Computed values

[SevenNet-l3i5 (machine-learned potential)] Si2Ge2N4SO [No. 8], 1/1 superlattice: heat of formation = -0.75 eV atom⁻¹
[r2SCAN meta-GGA] Re2AlGaSi2 [No. 99], 1/1 superlattice: mass density = 10.74 g/cc, average nearest-neighbor distance = 2.568 Å, cell length a = 3.182 Å, unit cell dimension c = 8.022 Å, average distance from Ga to its 14 nearest neighbors = 2.825 Å, average distance from Al to its 14 nearest neighbors = 2.821 Å
[r2SCAN meta-GGA] ReSTe [No. 216]: cell length a = 10.14 Å, mass density = 8.823 g/cc, average nearest-neighbor distance = 2.497 Å, average distance from Te to its 3 nearest neighbors = 2.818 Å; vs experiment: a = 10.044 Å (296 K, diffraction)
[HISS] MgZnS2 [No. 156], 1/1 superlattice: hole conductivity effective mass (directional harmonic mean) = 0.544 m_e, Voigt–Reuss–Hill shear modulus = 27.14 GPa, E_Hill = 72.13 GPa, νH = 0.329, speed of sound (longitudinal, polycrystalline) = 5.923 km s⁻¹, transverse acoustic velocity vT in polycrystalline form = 2.991 km s⁻¹
[MACE-MPA-0+D3(BJ) (machine-learned potential)] post-perovskite magnesium metagermanate: heat of formation = -2.26 eV atom⁻¹; vs experiment: MgGeO3 (phase not stated): formation enthalpy = -1208.3 kJ/mol (298 K)
[r2SCAN meta-GGA] LaFI2, free-standing 2D crystal, parallel-stacked bilayer, I on top of I: electron affinity = 3.70 eV
[DFT (PBEsol)] Rb2AgCuTe2 [No. 187]: cell volume per atom = 32.1 A^3/atom
[r2SCAN meta-GGA] LaCuAuGaGe [No. 44], 3/3 superlattice: mean density of states in a window of roughly ±0.4 eV centred on EF = 0.398 states/eV per atom
[HSE06 hybrid DFT] BaSrSe4Te2 [P21], 2 + 2 superlattice: heat of formation = -1.13 eV atom⁻¹
[r2SCAN meta-GGA] SrPdAu4 [No. 187]: cell length a = 5.614 Å, unit cell dimension c = 4.559 Å, mass density = 13.11 g/cc, average nearest-neighbor distance = 2.865 Å, average distance from Pd to its 6 nearest neighbors = 2.790 Å
[EAM (force field)] L21 TaCo2Al: second-order elastic constant C11 = 134.0 GPa, second-order elastic constant C12 = 136.6 GPa, second-order elastic constant C44 = 59.90 GPa
[r2SCAN meta-GGA] HfTiFe4Al2 [No. 123], 1/1 superlattice: mean density of states in a window of roughly ±0.4 eV centred on EF = 0.809 states/eV per atom, degree of spin polarisation around EF = -78.60 %, largest on-site spin moment = 0.699 Bohr magnetons